DFT results

formula  symmetry  case  measured  functional  result
GaO₃Si  P3̄1m, trigonal  -  -  a learned potential, on slabs that it relaxed and DFT didn't  mean surface energy of the equilibrium shape, from slabs that a learned potential relaxed and DFT didn't 1.40 J/m²; share of the equilibrium shape on its main form of face, from slabs that a learned potential relaxed and DFT didn't 57 %; flatness of the equilibrium shape, from slabs that a learned potential relaxed and DFT didn't 1; elongation of the equilibrium shape, from slabs that a learned potential relaxed and DFT didn't 1.06; sphericity of the equilibrium shape, from slabs that a learned potential relaxed and DFT didn't 0.959
Co36O37  Cm  -  -  r²SCAN+U  magnetic moment 1.51 μB/atom
SbSiTe₃  R3̄, rhombohedral  -  -  optB86b-vdW  density 5.51 g/cm³; energy above competing phases -29 meV/atom
α′-CoFe  -  -  -  r2SCAN meta-GGA  energy of the cheapest swap of two unlike atoms 0.73 eV
C₂N₂  Pbca, orthorhombic  sulfur on the nitrogen site (S_N)  -  the study of a defect in HSE06 (with r²SCAN+rVV10's lattice and size correction)  defect's donor level by HSE06, below the conduction-band bottom 3.06 eV; defect's acceptor level by HSE06, above the valence-band top 5.74 eV; defect's deepest level by HSE06, from the nearer band edge 3.02 eV
AlFeLa₂O₆  R3̄, rhombohedral  -  -  r²SCAN+U  formation energy -3.26 eV/atom
AlB2-type TaB2  P6/mmm  -  shear modulus 228 GPa (powder), Young's modulus 551 GPa (powder)  DFT-LDA  shear modulus 221 GPa; Young's modulus 544 GPa
Heusler GaNbNi₂  -  -  -  DFT (PBEsol)  formation energy -0.38 eV/atom
ThFe2Co3  Cmmm  (010) surface  -  r2SCAN meta-GGA  surface energy 1.79 J/m2
Ba₂O₅Sc₂  Pbam, orthorhombic  fluorine in an interstitial position (Fᵢ)  -  r2SCAN meta-GGA  volume that one added F atom takes up 6.8 Å³; change of the cell's net moment with one F atom added 1 μB
Cu₃Fe₄NdO₁₂  Im3̄, cubic  -  -  r²SCAN+U  shear modulus 104 GPa; Young's modulus 268 GPa
tetradymite-type Bi₂SeTe₂  -  -  -  the study of doping limits (r²SCAN+rVV10, against HSE06's band edges)  n-type doping limit below the conduction-band bottom -0.27 eV; p-type doping limit above the valence-band top -0.16 eV; higher doping limit -0.16 eV